Calculated properties

When LiZn$_2$ScS$_4$ [P3m1] is calculated with HSE06, the calculated min. direct gap is 2.65 eV. When Be$_3$N$_2$ (beryllium nitride) [Pnma] is calculated with r²SCAN, the calculated min. direct gap is 3.40 eV. Measurements on Be3N2 (Ia-3) find a band gap of 3.8 eV (film, ellipsometry).